Calculated properties

r²SCAN gives PtPd3Mn4 in I4/mmm (-2.4% uniaxial strain along [100]) a magnetic moment of 0.00 μB per atom.
GGA-PBEsol predicts that trigonal CrWSi2C4 in P3m1 (using the WMoSi2C4 cell parameters) has a magnetic moment of 0.15 μB per atom.
optB88-vdW+U+SOC gives orthorhombic MnO in Cmc21 a magnetic moment of 0.00 μB per atom.
GGA-PBEsol gives rhombohedral RuLaSrBaO6 in R3 (+3% uniaxial deformation along [11-20]) (remark: not the ground state) a magnetic moment of 0.30 μB per atom.
PBEsol+SOC gives magnesiocoulsonite (V2MgO4) (+1.6% uniaxial deformation along [001]) (remark: not the ground state) a magnetic moment of 0.55 μB per atom.
DFT-LDA predicts that Ti2VW in Fm-3m has a magnetic moment of 0.00 μB per atom.
vdW-DF gives monoclinic CuC4N2H4Cl2 in C2/m a magnetic moment of 0.08 μB per atom.
LDA (VWN) predicts that hexagonal ZnAuNd2Si2 in P-6m2 has a magnetic moment of 1.19 μB per atom.
r²SCAN predicts that monoclinic WNiO4 in P2/c (biaxially strained by +1.5% in the (100) plane) (remark: not the ground state) has a magnetic moment of 0.33 μB per atom.
AM05 predicts that cubic GaMn3N in Pm-3m has a magnetic moment of 1.71 μB per atom.
r²SCAN gives hexagonal Al2Co3Sr in P6/mmm a magnetic moment of 0.58 μB per atom.
DFT-LDA gives trigonal MoZrS3Te in P3m1 a magnetic moment of 0.00 μB per atom.
HSE gives cubic Sn4Cr in Im-3m a magnetic moment of 0.65 μB per atom.
r2SCAN+rVV10 predicts that tetragonal GaMnGe in P4/nmm (biaxially strained by -3.6% in the (100) plane) has a magnetic moment of 0.79 μB per atom. Experiment gives unstrained GaMnGe (Cu2Sb type, P4/nmm) a saturation moment per atom of 0.553 μB.
PBEsol+U predicts that rhombohedral GaCoF6 in R-3 has a magnetic moment of 0.50 μB per atom.
HSE gives tetragonal Co4Fe3Ge in P4/mmm a magnetic moment of 2.00 μB per atom.
r²SCAN gives trigonal SiRu2O6 in P-31m a magnetic moment of 0.22 μB per atom.
r2SCAN+rVV10 predicts that tetragonal PtNiRh10 in I4/mmm has a magnetic moment of 0.20 μB per atom.
DFT-LDA predicts that CsCl-type CoSi (+0.5% uniaxial deformation along [001]) has a magnetic moment of 0.24 μB per atom.
r2SCAN+rVV10 predicts that rhombohedral Ni3Pt in R-3m has a magnetic moment of 0.73 μB per atom. Measurements on Ni0.75Pt0.25 (alloy) find a saturation moment per atom of 0.44 μB.
DFT-LDA gives GdTi2Mn3 in P4/mmm (remark: not the ground state) a magnetic moment of 1.70 μB per atom.
AM05+SOC predicts that cubic PdNi3 in Pm-3m (using the Ni3Fe cell parameters) has a magnetic moment of 0.58 μB per atom. Experimentally, unstrained Ni0.75Pd0.25 (alloy, Fm-3m) has a saturation moment per atom of 0.59 μB.
AM05 gives orthorhombic AuPtIrMn in Pmmm a magnetic moment of 0.00 μB per atom.
DFT-LDA predicts that FeIr5 in Cmmm (+1.2% uniaxial strain along [100]) has a magnetic moment of 0.00 μB per atom.
PBEsol+SOC predicts that trigonal PtCoCaO6 in P312 (using the CaIrPtO6 cell parameters) has a magnetic moment of 0.28 μB per atom.
vdW-DF-cx+U gives triclinic Ga2MnS2Se2 in P1 a magnetic moment of 0.71 μB per atom.
HSE gives CoAu2CuSn2 in Immm (-0.75% uniaxial strain along [100]) (remark: not the ground state) a magnetic moment of 0.32 μB per atom.
GGA-PBEsol gives hexagonal Au5Mn in P-62m a magnetic moment of 0.71 μB per atom.
M06-SX predicts that cubic CdCo3N in Pm-3m has a magnetic moment of 0.79 μB per atom.
r2SCAN+rVV10 predicts that tetragonal Zn2MnBa2As2O2 in I4/mmm ((001)-plane biaxial strain: +1%, cell clamped out of plane) has a magnetic moment of 0.54 μB per atom.
DFT-LDA predicts that cubic AlFeCo2 in Fm-3m has a magnetic moment of 1.21 μB per atom. In the lab, AlFeCo2 (Fm-3m) shows a saturation moment per atom of 1.3 μB (Heusler).
mBEEF predicts that tetragonal PtCo2Ti in P4/mmm (remark: doubtful) has a magnetic moment of 0.47 μB per atom.